Computed values

In experiments on unstrained LuGa3 (Pm-3m), the volume is 18.11 Å³/atom (diffraction). At the BLYP level, LuGa3 [No. 221] (under uniaxial strain of +1.5% in the [111] direction) shows a cell volume per atom of 20.4 Å3/atom.
In experiments on AuIn (phase not stated), the formation enthalpy is -10.8 kcal/mol, or -0.234 eV/atom (298.15 K). At the PBE level, AuIn [No. 225] shows an E_form of -0.18 eV per atom.
According to PET-MAD-S 1.6 (machine-learned potential), Ga5AlP6 [No. 8] (under uniaxial strain of -3% in the [010] direction) has a cell volume per atom of 19.9 Å3/atom.
At the PBE level, OsRuB4 [No. 25] (+1% equibiaxial strain in (001)) shows a mean density of states in a window of roughly ±0.2 eV centred on E_F of 0.214 states/eV per atom.
According to PBE, PbAl2HfO6 [No. 123] (at 6 gigapascals) has an electron effective mass m* of 0.51 m_e.
At the r2SCAN level, β-Fe2PO5 (at 10 gigapascals) shows a volumetric strain of -4.967 %.
At the MACE-MPA-0 (machine-learned potential) level, Ta3SnS6 [No. 193] shows a cell volume per atom of 21.6 Å3/atom.
According to WC, CaCu3Pt4O12 [No. 204] (lattice parameters set to CaCu3Mn4O12 values) has a largest local magnetic moment (spin contribution) of 0.000 μB.
According to SevenNet-0 (machine-learned potential), GeZnTe2 [No. 166] has a lowest ω_opt(Γ) (< 0 if imaginary) of -59.83 cm^-1.
According to LDA (VWN), monoclinic InSe (remark: doubtful: it includes the strain energy of another functional's geometry) has a relative total energy (R3m phase taken as zero) of 3.73 meV/atom.
According to PBEsol, ThCu2Sn2 [No. 129] has a cell volume per atom of 20.2 Å3/atom.
At the PBE level, Sn2Ge3SiN8 [No. 5] (+1.2% equibiaxial strain in (001)) shows an electron effective mass m* of 0.16 m_e.
Measurements on SnS2 (P63mc) find a band gap of 2.22 eV (4-layer polytype, optical absorption). According to PBE, 4H-SnS2 [No. 186] has a computed band-gap energy of 1.23 eV.
According to PET-OMat-S (machine-learned potential), ZrRu3C [No. 221] (remark: without LO-TO splitting) has a maximum zone-center phonon frequency (no LO-TO splitting) of 510 cm^-1.
According to PBE, WRh3 [No. 194] has an E_form of -0.28 eV per atom.
At the PET-OMAD-S (machine-learned potential) level, Cd3SSeTe [No. 8] shows a lowest ω_opt(Γ) (< 0 if imaginary) of 35.20 cm^-1.
At the PBE level, Sc3Ni4Ge2Si2 [No. 71] shows a magnetization M of 0.00 μB per atom.
At the AM05 level, SiGe [No. 194] shows a cell volume per atom of 17.4 Å3/atom.
At the PET-OMat-S (machine-learned potential) level, In2AlP2Sb [Imm2] shows a cell volume per atom of 27.5 Å3/atom.
According to PBEsol, MnCr2O4 [F-43m] (+2% biaxial strain in the (001) plane) has a largest local magnetic moment (spin contribution) of 3.830 μB, a strain energy of 5.691 meV/atom and a ⟨σ_∥⟩ (tension positive) of 4.343 GPa.
According to PBE+U, YV4Mn3O12 [No. 12] has a lattice parameter along the a axis of 10.60 angstrom, a cell parameter along the b axis of 7.664 angstrom, a c-axis lattice parameter of 7.507 angstrom and a lattice angle β of the conventional cell of 134.8 °.
At the r2SCAN+D3(BJ) level, WMoS2Se2 [Cm] (+1.5% biaxial strain in the (100) plane, other dimensions held) shows a reciprocal of the direction-averaged inverse hole effective mass of 0.729 m_e, a strain energy of 6.780 meV/atom and a ⟨σ_∥⟩ (tension positive) of 3.811 GPa.
At the PBEsol level, PtRhCu2 [No. 12] shows a mean density of states in a window of roughly ±0.2 eV centred on E_F of 0.968 states/eV per atom, an average Fermi velocity of 3.793 10⁵ m/s, a free-carrier plasma energy averaged over all directions of 6.292 eV and a bulk resistivity × MFP, directional mean of 6.315 10⁻¹⁶ Ω m².
Experiment gives unstrained CuI (F-43m) a highest zone-centre phonon of 133 cm⁻¹ (single crystal, 80 K, Raman). According to r2SCAN+rVV10, CuI [P4/nmm] (+2% uniaxial strain along [110], other dimensions held) (remark: without LO-TO splitting) has a maximum zone-center phonon frequency (no LO-TO splitting) of 144 cm^-1.